Computed values

Calculations on the point defect P_N (site 1 of 4) in HfNbCN (P4mm) (x_P = 12.5%) with r2SCAN+D3(BJ)-ATM yield a near-Fermi-level density of states (DOS, window half-width ≈ 0.4 eV) of 0.332 states/eV per atom.

Calculations on the point defect v_Cd× (site 4 of 4) in Cd4S3Se (Pm) (vs. pure elements, 32 atoms/cell) with r²SCAN yield a formation enthalpy of 4.45 eV.

With HSE, we obtain for the point defect Cd_In (next to 1 Cl and 5 I) in In4ClI3 (Cmmm) (on 1 of 16 sublattice sites) (remark: doubtful: the cells may differ in a second way, such as a distortion that only some of them made, so their differences needn't come from the stated change) a theoretical maximum gap around the Fermi energy of 0.695 eV and a theoretical E_LUMO − E_HOMO of 0.695 eV.

With GGA-PBEsol, we obtain for a thin film exposing the (110) face of HfPd2In (ca. 10 Å thick, outermost indium exchanged for tin) an average nearest-neighbor distance ⟨dNN⟩ of 2.727 Å, a thickness t measured between outermost atomic centres of 7.307 Å and a dNN between a substituted site and the rest of the film of 2.936 Å.

With r2SCAN+rVV10, we obtain for Y substituting for Ra in RaAl2Te4 (I422) (1 in 4) (remark: doubtful) a substitution energy of 2.48 eV.

Calculations on rhombohedral DyOF(0001) surface (film thickness 6.3 Å) with r²SCAN yield a magnetization M of 1.67 μ_B/atom.

Calculations on the point defect Zn_La× in La2ZnGe (Fm-3m) (32-atom simulation cell) with r²SCAN (remark: doubtful: the average over energy may be far from the value at the Fermi level itself, and can even change the other way) yield a near-Fermi-level density of states (DOS, window half-width ≈ 0.4 eV) of 0.656 states/eV per atom.

Calculations on Au2AlGaS4 (I222) with r2SCAN+D3(BJ) yield an average volume per atom of 21.3 Å³/atom.

With MACE-MPA-0 (machine-learned potential), we obtain for Np4AsP3 (Im-3m) (remark: doubtful: the cell and its end members may not have kept one structure) a mixing enthalpy with respect to Pm-3m NpAs and Pm-3m NpP of 13.06 meV per atom.

Calculations on the point defect Ge_C in Nb2AuC (P6_3/mmc) (on 1 of 8 sublattice sites) with GGA-PBEsol yield a near-Fermi-level density of states (DOS, window half-width ≈ 0.4 eV) of 0.601 states/eV per atom.

With GGA-PBEsol, we obtain for Sn4BiAs2 (C2/m) an average volume per atom of 26.5 Å³/atom.

Calculations on Pt3Zn2(10-11) surface (R-3m) (film thickness 9.7 Å) with HSE yield a theoretical band gap of 0.00 eV.

Experimentally, ScOF (P21/c) has a volume of 11.46 Å³/atom (diffraction). With PET-OMAD-S (machine-learned potential), we obtain for monoclinic ScOF (P21/c) an average volume per atom of 11.3 Å³/atom.

Calculations on the point defect v_Fe× (site 5 of 5) in Fe14AlSi (P4/mmm) (32-atom simulation cell) with GGA-PBEsol yield a near-Fermi-level density of states (DOS, window half-width ≈ 0.4 eV) of 1.015 states/eV per atom, a spin polarization ratio near the Fermi energy of 8.93 %, a total magnetization of the cell of 53.16 μ_B and a largest local magnetic moment (spin contribution) of 2.417 μ_B.

With DFT-LDA, we obtain for the point defect v_Cu× in YCuSi (P4/nmm) (24-atom simulation cell) a near-Fermi-level density of states (DOS, window half-width ≈ 0.4 eV) of 0.412 states/eV per atom.

Calculations on CoPtNi2(110) surface (P4mm) (film thickness 3.7 Å) with HSEsol (remark: doubtful) yield a vacuum work function of 4.79 eV.

Calculations on TiRh2Al(100) surface (I4/mmm) (film thickness 8.2 Å) with HSE yield a near-Fermi-level density of states (DOS, window half-width ≈ 0.2 eV) of 0.490 states/eV per atom.

With r²SCAN, we obtain for the point defect Ag_Rh in Ti2Rh (I4/mmm) (on 1 of 9 sublattice sites) a near-Fermi-level density of states (DOS, window half-width ≈ 0.4 eV) of 0.597 states/eV per atom.

Calculations on a (101) film of SrRuGa (about 8 Å thick (on the ordered crystal's own axes), with Sn for the outermost Ga) with r²SCAN yield a vacuum work function of 4.04 eV.

With GGA-PBEsol, we obtain for Y4C2Te(11-20) surface (R-3m) (film thickness 3.7 Å) a vacuum work function of 2.39 eV.

Calculations on the point defect v_Al× (4-fold site) in MgInAlO4 (Cm) (vs. pure elements, 28 atoms/cell) with SevenNet-l3i5 (machine-learned potential) yield a formation enthalpy of 10.03 eV.

With r²SCAN, we obtain for the point defect Zr_In in A15 Nb3In (on 1 of 8 sublattice sites) (remark: doubtful) a substitution energy of 0.01 eV.

With r²SCAN, we obtain for Al substituting for Zn (next to 2 Ni and 7 Zn) in NiZn6 (Cmcm) (1 in 24) an a-axis length of 7.256 Å, a b-axis lattice constant of 6.341 Å, a c of 8.433 Å, an average distance from the dopant site to its 9 nearest neighbors of 2.705 Å and a volumetric strain based on volume per atom of -0.006 %.

With DFT-LDA, we obtain for Rb2TaCl6(111) surface (Fm-3m) (film thickness 5.7 Å) (remark: doubtful: it includes the strain energy of another functional's geometry) a surface energy σ of 0.19 J/m².

With SevenNet-l3i5 (machine-learned potential), we obtain for Sc2PtPd(110) surface (Fm-3m) (film thickness 11.5 Å) a surface energy σ of 0.83 J/m².

With r²SCAN, we obtain for Al substituting for Si (site 1 of 4) in Si2CGe (Pmc21) (1 in 16) a near-Fermi-level density of states (DOS, window half-width ≈ 0.4 eV) of 0.098 states/eV per atom.

Calculations on the point defect Cr_V in V2CdCl6 (C2/m) (on 1 of 6 sublattice sites) with DD-r2SCANH (remark: not the ground state) yield a theoretical E_LUMO − E_HOMO of 3.821 eV, a total magnetization of the cell of 19 μ_B and a largest local magnetic moment (spin contribution) of 3.793 μ_B.

With HSE, we obtain for Au3Zn5Cu3 (Cm) a formation energy per atom of -0.20 eV/atom.

With TASK, we obtain for the point defect Ru_Sn in Ruddlesden-Popper Ba2SnO4 (I4/mmm) (on 1 of 5 sublattice sites) a total magnetization of the cell of 2 μ_B and a largest local magnetic moment (spin contribution) of 1.509 μ_B.

With HSE, we obtain for the point defect Hg_Ga (9-fold site) in YPd6Ga4 (P-6m2) (on 1 of 12 sublattice sites) (remark: doubtful: it includes the strain energy of another functional's geometry) a substitution energy of 2.01 eV.

With GGA-PBEsol, we obtain for CoPtCu2(110) surface (P4mm) (film thickness 7.5 Å) a near-Fermi-level density of states (DOS, window half-width ≈ 0.2 eV) of 0.963 states/eV per atom, a spin polarization ratio near the Fermi energy of -59.09 % and a largest local magnetic moment (spin contribution) of 1.914 μ_B.

With rVV10, we obtain for the point defect Y_V (5-fold site) in V2O5 (P-1) (on 1 of 8 sublattice sites) a substitution energy of 1.03 eV.